According to r2SCAN+rVV10, InGaTe5 (I-4, no. 82) has a magnetization M of 0.0 μB/atom.
At the r2SCAN, Reuss's bound at 300 K level, monoclinic yttrium oxytungstate shows a Reuss bulk modulus K_R at 300 K (r2SCAN) of 157.0 GPa.
According to r²SCAN, Ti7NbN8 (R-3m, no. 166) has a heat of formation of -1.9 eV per atom.
At the Meep, on r2SCAN+rVV10 with the gap of HSE06 level, Zn4In15GaO4N16 (P1, no. 1) shows a wire-grid polarizer extinction ratio at 193 nm of 50.8 dB.
At the r²SCAN level, Pt2InBi (P-6m2, no. 187) shows a heat of formation of -0.5 eV per atom.
According to vdW-DF-cx, TiNb2S9 (P21/m, no. 11) has a magnetization M of 0.0 μB/atom.
According to r²SCAN, CsY4BiTe4 (R-3m, no. 166) has a magnetization M of 0.0 μB/atom.
At the r²SCAN level, LiAg2O3 (Pmmn, no. 59) shows a bulk elastic modulus of 81 GPa.
According to r2SCAN+rVV10, Ge2SbAsSe2 (P3m1) has a computed electronic band gap of 0.0 eV.
At the GGA-PBEsol level, rutile hafnium(IV) oxide shows a volume per atom of 12 Å^3/atom. Experimentally, HfO2 (P21/c) has a volume of 11.53 Å³/atom (diffraction).
According to optB86b-vdW, CsLaCuTe3 (Cmcm) has a magnetization M of 0.0 μB/atom.
According to r²SCAN, BeB2S4 (P42/m, no. 84) has a magnetization M of 0.0 μB/atom.
At the TASK level, defect chalcopyrite zinc selenogallate (I-4, no. 82) shows a computed E_g,dir^TASK − E_g,fund^TASK of 0.00 eV.
According to HSE06+D3, SrTe2 (P63/mmc, no. 194) has a magnetization M of 0.0 μB/atom.
According to r²SCAN, ZrTi (P-6m2) has a bulk elastic modulus of 101 GPa. In the lab, ZrTi (alloy, P63/mmc) shows a bulk modulus of 93.4 GPa (298 K, ultrasonic sound velocities).
At the r²SCAN level, TaV5Si2 (P-4m2, no. 115) shows a shear modulus G of 88 GPa and a Young's modulus (Y) of 230 GPa.